At the r²SCAN+rVV10 level, KRe₃O₂N₄ [Cm] shows a crystal density of 8.11 g/cm^3, a signed distance to the hull of all other phases (positive above) of 28 meV/atom and a cohesive energy per atom of 5.71 eV/atom.
According to DFT (PBE), TaB [Fm3̄m] has a cell volume per atom of 12.2 Å^3/atom. In the lab, TaB (Cmcm) shows a volume of 11.21 Å³/atom (diffraction).
At the r2SCAN meta-GGA level, Mn5CoGa2 [Pmn21] shows a heat of formation of -0.19 eV/atom.
According to r²SCAN+rVV10, CrVF₄ [C2/m] has a crystal density of 3.97 g/cm^3, a signed distance to the hull of all other phases (positive above) of 49 meV/atom and a cohesive energy per atom of 4.91 eV/atom.
According to r2SCAN meta-GGA, Tl2Ag2SnS4 [Ibam] has a crystal density of 6.32 g/cm^3, a signed distance to the hull of all other phases (positive above) of -3 meV/atom and a cohesive energy per atom of 3.16 eV/atom.
According to r2SCAN meta-GGA, Na₂BiAuO₄ [C2/m] has a total magnetic moment per atom of 0.00 μ_B/atom.
At the r²SCAN+U level, Rb₂CoFeO₄ [Pc] shows a crystal density of 4.31 g/cm^3 and a signed distance to the hull of all other phases (positive above) of 5 meV/atom.
According to r2SCAN meta-GGA, BaSrRu₂O₆ [P4/mmm] has a heat of formation of -2.02 eV/atom.
At the r²SCAN+rVV10 level, Sb₂TeI [R3̄m] shows a total magnetic moment per atom of 0.00 μ_B/atom.
According to HSE06 hybrid DFT, NaPF₆ [R3̄] has a total magnetic moment per atom of 0.00 μ_B/atom.
According to r2SCAN meta-GGA, Na5Mo3S8 [R3m] has a cell volume per atom of 18.1 Å^3/atom.
At the r²SCAN+rVV10 level, Lu₂SnTe₄ [P2/c] shows a crystal density of 7.12 g/cm^3, a signed distance to the hull of all other phases (positive above) of 23 meV/atom and a cohesive energy per atom of 4.40 eV/atom.